With r²SCANh, we obtain for rutile MgF2 (P42/mnm) a calculated band gap of 9.0 eV. When it is measured, the band gap is 12.4 eV (reflectance).